Simulation summary

Calculations on SbTaF8 [Cmmm] with PET-MAD-S 1.6+D3(BJ) (machine-learned potential) yield a cell volume per atom of 13.5 Å3/atom.

Calculations on NbFeSb half-Heusler with rVV10 yield a cell volume per atom of 18.2 Å3/atom.

Calculations on ZnCdAl<sub>4</sub>O<sub>8</sub> [F-43m, #216] with PBEsol yield a cell volume per atom of 10.0 Å3/atom.

Calculations on Cu1 I6 K2 Lu1 [Fm3̄m] with PBEsol yield a cell volume per atom of 37.5 Å3/atom.

With TPSS, we obtain for CaZrP<sub>2</sub> [R-3m, #166] a cell volume per atom of 21.2 Å3/atom.

Calculations on graphite (C) [P6<sub>3</sub>/mmc, #194] with rVV10 yield a cell volume per atom of 8.9 Å3/atom. When it is measured, the volume is 8.82 Å³/atom (diffraction).

With LDA, we obtain for Pt<sub>2</sub>CuAl [P4/mmm, #123] (uniaxial strain ∥ [001]: +3.6%) a cell volume per atom of 13.5 Å3/atom.

With rigid-ion Morse (force field), we obtain for Sr2ZrTiO6 [P4/mbm] a cell volume per atom of 13.1 Å3/atom.

With PBE, we obtain for SrRuO3 [P4/mmm] a cell volume per atom of 12.5 Å3/atom. Measurements on SrRuO3 (Pnma) find a volume of 12.08 Å³/atom (diffraction).

Calculations on In<sub>4</sub>Se<sub>3</sub>S [R3m, #160] with CHGNet 0.3.0+D3(BJ) (machine-learned potential) yield a cell volume per atom of 28.3 Å3/atom.

Calculations on Si<sub>7</sub>Ge [P-43m, #215] ((001) in-plane biaxial strain of +1.2%) with PET-MAD-S 1.6 (machine-learned potential) yield a cell volume per atom of 20.7 Å3/atom.

Calculations on AlB<sub>3</sub>N<sub>2</sub>As<sub>2</sub> [P3m1, #156] (pressure: 1 GPa) with PET-OMat-S (machine-learned potential) yield a cell volume per atom of 11.4 Å3/atom.